DFT results

PbTiBa2O6 (space group Amm2); MACE-MPA-0 (machine-learned potential); lowest optical phonon at the zone centre (negative if imaginary) 67.66 cm⁻¹
FeCl2, sheet; DFT-PBE; density of states within about 0.2 eV of the Fermi level 0.838 states/eV per atom; spin polarisation near the Fermi level -100 %; largest spin moment on one atom 3.488 μB
Mo2CrTaN4 (space group P-6m2), under uniaxial strain of -2.25% in the [11-20] direction; DFT (LDA); density of states within about 0.2 eV of the Fermi level 0.445 states/eV per atom
tantalum mononitride (space group I4_1md), ε_biax = -1% in the (110) plane; PET-OMat-S (machine-learned potential); energy relative to the unstrained cell 4.870 meV/atom; mean in-plane stress, positive in tension -7.091 GPa
Ta2LiNaO4 (space group P-3m1), ε_biax = -0.8% in the (0001) plane; PET-OMat-S (machine-learned potential); energy relative to the unstrained cell 2.033 meV/atom; mean in-plane stress, positive in tension -3.905 GPa
GaInN2 (space group P3m1); DFT (LDA); calculated band gap 0.20 eV [lab value: In0.5Ga0.5N (alloy, wurtzite, P63mc): band gap = 1.75 eV (film, 295 K, optical absorption)]
Na3HF2 (space group C2/m), under uniaxial strain of +1.6% in the [100] direction; DFT-PBE; longest distance from F to its first shell of neighbours 2.392 Å; mean transverse strain -0.338 %
Ir6HfBaSi4 (space group P6/mmm); DFT-PBEsol; calculated band gap 0.00 eV
MgZnO2 (space group P3m1); WC; calculated band gap 1.71 eV [lab value: Mg0.5Zn0.5O (alloy): band gap = 4.5 eV (film)]
aluminium tantalate (space group P-4m2); DFT-r2SCAN; energy of formation -2.98 eV per atom
Co6MoTi (space group P-6m2); SevenNet-l3i5 (machine-learned potential) (remark: without LO-TO splitting); top optical phonon 275 cm⁻¹
iron (space group Fm-3m), ε_biax = +0.8% in the (001) plane; DFT (LDA) (remark: doubtful); density of states within about 0.2 eV of the Fermi level 1.597 states/eV per atom; mean Fermi velocity 3.973 10⁵ m/s